First-principles data

β-O2Pb
functional: r2SCAN
V/N: 14.1 Å3/atom
experimental value: volume 13.87 Å³/atom (diffraction)

intermetallic SrLaAl4 (Pmma)
functional: r2SCAN
V/N: 24.6 Å3/atom

PbInF7 (lead indium fluoride) (P2_1)
functional: r2SCAN+rVV10
V/N: 13.6 Å3/atom

intermetallic Ba2Pt (Pnma)
functional: r2SCAN
V/N: 44.7 Å3/atom

ThTe2 (thorium telluride) (P4/nmm), no spin
functional: r2SCAN+rVV10
V/N: 32.3 Å3/atom

intermetallic Hf5Pt4Bi (Pmmn)
functional: r2SCAN+rVV10
V/N: 20.2 Å3/atom

BaUO4 (barium uranium oxide) (I4_1/a)
functional: r2SCAN+rVV10
V/N: 15.3 Å3/atom

Ba3O9Te2 (P6_3/mmc)
functional: r2SCAN
V/N: 15.3 Å3/atom
experimental value: volume 15.19 Å³/atom (diffraction)